| compound | symmetry | system | method | remark | volume [Å³/atom] | experimental value |
|---|---|---|---|---|---|---|
| RbCa2Cl5 | Immm | at 4.5 GPa | PET-MAD-S 1.6+D3(BJ) (machine-learned potential) | - | 23.7 | - |
| stannite-type Cu2HgSnSe4 | - | - | PET-MAD-S 1.6 (machine-learned potential) | - | 24.8 | volume 24.25 Å³/atom (diffraction) |
| orthorhombic TaPt | Pmma, orthorhombic | - | MACE-MPA-0 (machine-learned potential) | - | 16.4 | - |
| monoclinic Y2Zn3Al | Cm, monoclinic | - | SG4 | - | 19.6 | - |
| orthorhombic HfTi2SiO8 | Cmm2, orthorhombic | at a pressure of 4.5 GPa | GGA-PBEsol | - | 10.0 | - |
| orthorhombic Ca3ZnO4 | Cmmm, orthorhombic | uniaxially strained by -2.4% along [001] | MACE-MPA-0 (machine-learned potential) | - | 13.1 | - |
| tetragonal BiGaO2S | P4mm, tetragonal | - | vdW-DF2 | - | 17.9 | - |
| cubic perovskite BaMoO3 | Pm-3m | +3.6% biaxial strain in the (001) plane | PBEsol+U | - | 13.6 | - |
| rhombohedral Cu3VS3Se | R3m, rhombohedral | uniaxially strained by +0.75% along [11-20] | vdW-DF3-opt2 | - | 19.5 | - |
| orthorhombic WMo2Al | Ama2, orthorhombic | - | PET-MAD-S 1.6 (machine-learned potential) | - | 15.3 | - |
| La2Co2RhNi | C2/m | - | HSE12s | doubtful: it relaxed to a cell whose proportions differ from the given one's by over 8% | 19.4 | - |
| GaAl2P3 | P3m1 | +3% uniaxial strain along [0001] | GGA-PBEsol | - | 20.7 | - |
| tetragonal Nb3TiRh2 | P4mm, tetragonal | - | r²SCAN+SOC | - | 16.4 | - |
| NaAsSe2 | R-3m | - | DFT-LDA | - | 21.9 | NaAsSe2 (Pc): volume 25.47 Å³/atom (100 K, diffraction) |
| orthorhombic V3B4 | Immm, orthorhombic | - | HSE | - | 8.3 | volume 8.52 Å³/atom (diffraction) |
| tetragonal ScZrSi2As2 | P4mm, tetragonal | - | DFT-LDA | - | 17.3 | - |